First-principles data

Calculations on GaBSb2 (space group C2/m) with DFT-PBE yield a volume of 20.3 Å³/atom.
Calculations on NiMnAsBr (space group P3m1) (pressurized to 4 GPa) with PET-OMat-S (machine-learned potential) yield a volume of 17.4 Å³/atom.
Calculations on tetragonal AgO ((100)-plane biaxial strain: -1.5%) with DFT-PBEsol yield a volume of 13.0 Å³/atom. In the lab, unstrained AgO (I41/a) shows a volume of 13.31 Å³/atom (diffraction).
With DFT (LDA), we obtain for 1T-TiSe2 a volume of 19.8 Å³/atom. Experiment gives it a volume of 21.60 Å³/atom (diffraction).